Calculations on rock salt hafnium(IV) carbide with PET-OMAD-S (machine-learned potential) yield a cell volume per atom of 12.2 Å³/atom.
Calculations on intermetallic WCo2 [Cmcm] with r2SCAN meta-GGA yield a cell volume per atom of 11.9 Å³/atom.
With r2SCAN meta-GGA, we obtain for GaNbO4 [F-43m] a cell volume per atom of 25.0 Å³/atom. As measured, GaNbO4 (C2) has a volume of 12.59 Å³/atom (diffraction).
With DFT-LDA, we obtain for SiC [P63/mmc] a cell volume per atom of 8.3 Å³/atom. In the lab, SiC (R3m) shows a volume of 10.36 Å³/atom (diffraction).
With DFT (PBEsol), we obtain for PbZn3O4 [P-4m2] a cell volume per atom of 13.7 Å³/atom.
With HSE06 hybrid DFT, we obtain for Si13C [I-4m2] a cell volume per atom of 18.5 Å³/atom.
With r2SCAN meta-GGA, we obtain for hexagonal indium mononitride (uniaxial strain ε = -2.4% along [11-20]) a cell volume per atom of 15.4 Å³/atom. When unstrained InN (P63mc) is measured, the volume is 15.39 Å³/atom (diffraction).
With r2SCAN meta-GGA, we obtain for RuPtGeSi [Pmc2_1] a cell volume per atom of 14.8 Å³/atom.
With DFT (PBEsol), we obtain for alpha-germanium(II) telluride [R3m] (uniaxial strain ε = -1% along [1-100]) a cell volume per atom of 26.1 Å³/atom. As measured, unstrained GeTe (Fm-3m) has a volume of 27.27 Å³/atom (diffraction).
With HSE06 hybrid DFT, we obtain for intermetallic Sc2Co3Ga [R-3m] (uniaxial strain ε = -1% along [1-100]) a cell volume per atom of 13.8 Å³/atom.
With HSE06 hybrid DFT, we obtain for Fr2MnI2Cl4 [I4/mmm] ((001) in-plane biaxial strain of +0.5%) a cell volume per atom of 36.4 Å³/atom.
Calculations on GeSiC [Imm2] with HSE06 hybrid DFT yield a cell volume per atom of 14.2 Å³/atom.
With rev-vdW-DF2, we obtain for LiCuGa2S4 (lithium copper gallium sulfide) [I-4] a cell volume per atom of 19.5 Å³/atom.
With r2SCAN+SOC, we obtain for intermetallic TiIr2Sn [I4/mmm] a cell volume per atom of 15.7 Å³/atom.
With MACE-MPA-0 (machine-learned potential), we obtain for Cu2GeSSe2 [Cmc21] (+2.4% biaxial strain in the (010) plane) a cell volume per atom of 21.6 Å³/atom.
With HSE06 hybrid DFT, we obtain for PbHg3S2Te2 [Amm2] a cell volume per atom of 31.1 Å³/atom.